Calculated properties

Crystal & Symmetry & Theory & Volume [Å³ per atom] & experimental value \\
\hline
Li9 Pb2 Zn9 & I-4, no. 82 & r²SCAN & 15 & - \\
BaSr3SiI4 & C2/m & r2SCAN+rVV10 & 42 & - \\
Cs1 O6 Sb1 Te1 & Imma, no. 74 & r2SCAN+rVV10 & 15 & - \\
tetragonal copper manganese arsenide & P4/nmm, no. 129 & r²SCAN & 15 & - \\
Ba4 Bi2 O1 & I4mm, no. 107 & r²SCAN & 38 & - \\
CoNb3S6 & P6322 & r²SCAN & 18 & - \\
Bi1 Mn2 O6 P1 & Cmc21, no. 36 & r2SCAN+U & 13 & - \\
alpha-alane (aluminium hydride) & - & HSE & 8 & AlH3 (Pnnm): volume 9.52 Å³/atom (293 K, diffraction) \\
Rb2La2TiS6 & P-31m & r2SCAN+rVV10 & 29 & - \\
V2BS & P63/mmc & GGA-PBE & 12 & - \\
Au1 Cs3 Pb4 & Pmmn, no. 59 & r²SCAN & 46 & - \\
chalcopyrite silver aluminum disulfide & I-42d, no. 122 & HSE & 21 & volume 20.80 Å³/atom (diffraction) \\
Fe5 Rh9 Sn5 & I-4, no. 82 & GGA-PBE & 16 & - \\
Ga1 Sb3 Zr5 & P63/mcm, no. 193 & r²SCAN & 21 & - \\
Ba5IrPbGe & Fmmm & r²SCAN & 38 & - \\
Ir2 P2 Sr1 & P3221, no. 154 & GGA-PBE & 19 & - \\